How well do first-principles methods describe DyMnO3 (Pnma)?

Volume. Calculations give 11.22 Å³/atom with r²SCAN and 11.32 Å³/atom with r2SCAN+U. Measurements give 11.38 Å³/atom (diffraction).

Bulk modulus. Calculations give 177 GPa with r2SCAN+U. Measurements give 170 GPa (orthorhombic perovskite, 300 K, synchrotron powder XRD in diamond anvil cell) and 192 GPa (orthorhombic, synchrotron XRD).

Highest zone-center phonon (calculated without LO-TO splitting). Calculations give 625 cm⁻¹ with r2SCAN+U. Measurements give 613.5 cm⁻¹ (single crystal, polarized micro-Raman at room temperature).